{"compound": "BeS (beryllium sulfide)", "space_group": "#160", "method": "r2SCAN", "remark": "signs depend on the cell's orientation", "electronic EO coefficient r33^el [pm/V]": -0.52, "electronic EO coefficient r22^el [pm/V]": -0.28, "electronic EO coefficient r13^el [pm/V]": 0.24, "electronic EO coefficient r51^el [pm/V]": 0.24}
{"compound": "spinel nickel germanate", "method": "r2SCAN+U", "one-dimensional rms displacement of Ni atoms at 0 K [Å]": 0.038, "one-dimensional rms displacement of Ge atoms at 0 K [Å]": 0.033, "one-dimensional rms displacement of O atoms at 0 K [Å]": 0.051}
{"compound": "Be1 Se4 Zn3", "space_group": "#215", "method": "r2SCAN", "large-polaron binding energy for holes [meV]": 32, "large-polaron binding energy for electrons [meV]": 15}
{"compound": "anti-NiAs-type niobium nitride", "method": "r2SCAN", "one-dimensional rms displacement of Nb atoms at 0 K [Å]": 0.028, "one-dimensional rms displacement of N atoms at 0 K [Å]": 0.049}
{"compound": "Ga (gallium)", "space_group": "#63", "experiment": "Ga (Cmce): highest zone-centre phonon 246 cm⁻¹ (Raman scattering)", "method": "r2SCAN", "remark": "without LO-TO splitting", "top zone-centre optical mode [1/cm]": 190}
{"compound": "BaBi2Al4O12", "space_group": "I4/m", "method": "r2SCAN", "average Ba vibrational frequency ωav [1/cm]": 80, "average Bi vibrational frequency ωav [1/cm]": 165, "average Al vibrational frequency ωav [1/cm]": 408, "average O vibrational frequency ωav [1/cm]": 471}
{"compound": "NaHF2", "space_group": "Pnnm", "method": "r2SCAN", "max. polar LO freq. [1/cm]": 1966}
{"compound": "Mg3 Mn1 Se4", "space_group": "#31", "system": "at 300 K", "method": "r2SCAN+rVV10", "a-axis κph within one 100 nm crystallite [W/m·K]": 5.8, "lattice thermal conductivity along the b axis within a single 100 nm grain [W/m·K]": 5.7, "lattice thermal conductivity κL of an individual 100 nm crystallite along the c axis [W/m·K]": 6.7}